Simulation summary

When rhombohedral silver tantalate (AgTaO3) (R3c) is calculated with HSE06, the computed band gap is 3.52 eV. We ran revTPSS on cubic HoIr2 (Fd-3m) and found that its lattice constant a is 7.471 Å. When HoIr2 (Fd-3m) is measured, a = 7.49 Å (diffraction). We ran r2SCAN+D4 on tetragonal HoAu2 (I4/mmm) and found that its volume is 20.2 Å³ per atom. As measured, it has a volume of 20.15 Å³/atom (diffraction). We ran r2SCAN0 on lillianite (Pb3Bi2S6) (remark: it relaxed far from the starting structure) and found that its formation energy is -0.52 eV per atom.